vacancy-ordered double perovskite Cs2SnCl6 in Fm-3m; r2SCAN+rVV10; computed band gap: 3.06 eV [experiment: optical gap = 4.4 eV (cubic vacancy-ordered perovskite, powder, optical absorption)]
Ba3V2O8 in R-3m; r2SCAN; computed band gap: 4.19 eV [experiment: optical gap = 3.57 eV (powder, diffuse reflectance edge)]